Calculated properties

Q: What does r²SCAN+rVV10 give for TlCuHfS3 in Cmcm?
A: The static dielectric constant κ is 31.8.

Q: What does r²SCAN+rVV10 give for As4 Ba3 Sb2 Th3 in P-3m1?
A: The magnetic moment is 0.00 μB per atom.

Task: estimate the DFT-r2SCAN result for Hg3Te2S in Imm2 (temperature: 300).
Answer: zero-doping thermoelectric power at room temperature common to the two scattering models -39 uV/K

Q: What does PBEsol, harmonic give for α-molybdenum digermanide (element: Ge)?
A: The softest optical mode frequency at q = 0 in GGA-PBEsol (negative if unstable) is 110 cm⁻¹, the highest zone-centre vibrational frequency in PBEsol neglecting LO–TO splitting is 301 cm⁻¹, the lowest cell-doubling zone-boundary phonon frequency from PBEsol (imaginary frequencies given as negative) is 71 cm⁻¹, the PBEsol minimum phonon frequency ω_min (negative if imaginary, otherwise set to 0) is 0 cm⁻¹, the upper edge of the PBEsol phonon spectrum is 315 cm⁻¹ and the average phonon frequency (PBEsol) is 202 cm⁻¹.

Q: What does r²SCAN+rVV10, averaged at 300 K give for Ba1 Mn2 Sb2 in I4/mmm?
A: The avg. m_h* is 0.80 m_e.

Task: estimate the DFT-r2SCAN result for Br4 Rb1 Tl3 in Pm-3m.
Answer: crystallographic density D_x 5.53 g cm⁻³, ΔE vs. competing phases 3 meV/atom and atomization energy per atom 2.77 eV/atom

Q: What does DFT-r2SCAN give for Ga1 Sn1 Yb1 in P63/mmc?
A: The phonon-limited resistivity at room temperature along the most conductive direction (r2SCAN) is 28.34 uOhm cm, the resistivity anisotropy ρ_max/ρ_min (r2SCAN) is 1.98, the phonon-limited resistivity at 77 K from the Ziman formula (r2SCAN) is 6.77 uOhm cm, the phonon-limited (1/ρ)(dρ/dT) at room temperature from r2SCAN is 0.347 % per K, the electron transport lifetime τ_tr at room temperature (Drude model, r2SCAN) is 32.7 fs and the unscreened plasma frequency ω_p from the r²SCAN functional is 2.10 eV.

Task: estimate the DFT-HSE06 result for K1 Nb1 S2 in P63/mmc.
Answer: calculated electronic band gap 1.39 eV

Q: What does r²SCAN, of the electrons alone give for Be1 Li2 Se2 in Ibam?
A: The birefringence is 0.102 and the refr. index is 2.121.

Task: estimate the DFT-HSE06 result for dicesium zinc tetrachloride (Cs2ZnCl4) in Pnma.
Answer: calculated lowest direct bandgap 6.11 eV

Task: estimate the DFT-r2SCAN result for dicobalt phosphide (Co2P) in Fm-3m.
Answer: electron-phonon resistivity at 300 K 4.6 uOhm cm

Q: What does DFT-r2SCAN give for WRe2Se4 in P-1?
A: The formation energy is -0.51 eV/atom.

Q: What does r²SCAN+rVV10 give for KMn2SbSe in I4mm?
A: The mean atomic volume is 25.9 Å^3/atom.

Task: estimate the DFT-HSE06 result for Cd1 Ge1 O4 Sr1 in I-4.
Answer: magnetic moment 0.00 μB per atom

Q: What does strained cells' stresses (r²SCAN) give for zinc-blende cadmium sulphide in F-43m?
A: The input longitudinal modulus for the AMSET calculation is 83 GPa.

Task: estimate the DFT-r2SCAN result for O25 P1 Ta9 in P4/n.
Answer: magnetic moment 0.00 μB per atom

Task: estimate the r²SCAN+rVV10 result for Br3 F1 in Cm.
Answer: formation energy -0.27 eV/atom

Q: What does strained cells' stresses (r²SCAN) give for PbSn11N16 in P-4m2 (temperature: 300, bands: hse06, carriers: electrons, doping: 19)?
A: The input longitudinal modulus for the AMSET calculation is 317 GPa.

Task: estimate the r²SCAN+rVV10 result for thallium bismuth sulfide (TlBiS2) in R-3m.
Answer: hole effective mass in the heaviest direction 0.33 m_e, splitting between the top two valence bands at the VBM 1.79 eV, smallest vertical gap to the next band up among states near the conduction band edge 1.35 eV, minimum splitting between the top two valence bands near the VBM 1.68 eV and average effective mass of the heavier carrier 0.25 m_e

Task: estimate the r²SCAN+rVV10 result for cesium tin fluoride (CsSnF3) in Cc.
Answer: calculated electronic band gap 4.03 eV

Task: estimate the PET-OMAD, anharmonic (SCPH) (on a structure that the potential relaxed and DFT didn't) result for A15 Nb3Pt in Pm-3n (temperature: 300).
Answer: lowest static phonon frequency in the supercell at room temperature (SCPH, machine-learned potential) 49 cm⁻¹, static-limit frequency of the lowest-lying mode that doubles the unit cell, from SCPH at room temperature with a machine-learned force field 65 cm⁻¹, lattice anharmonicity σ from SCPH calculations at room temperature with a machine-learned force field 0.16, vibrational free energy F_vib at room temperature (SCPH, ML potential) -34.1 meV/atom and lowest temperature of dynamical stability from SCPH with an MLIP 0.0 K

Q: What does DFT-r2SCAN give for beta-lithium aluminide?
A: The magnetic moment is 0.00 μB per atom.

Task: estimate the DFT-r2SCAN result for Al1 C1 O1 Sc1 in P63mc.
Answer: mean atomic volume 11.6 Å^3/atom
When Al1 C1 O1 Sc1 (R-3m) is measured, the volume is 11.55 Å³/atom (293 K, diffraction).

Q: What does phonons alone in r²SCAN, at 300 K give for NbVB4 in P6/mmm?
A: The r2SCAN electron mean free path at room temperature is 7.3 nm.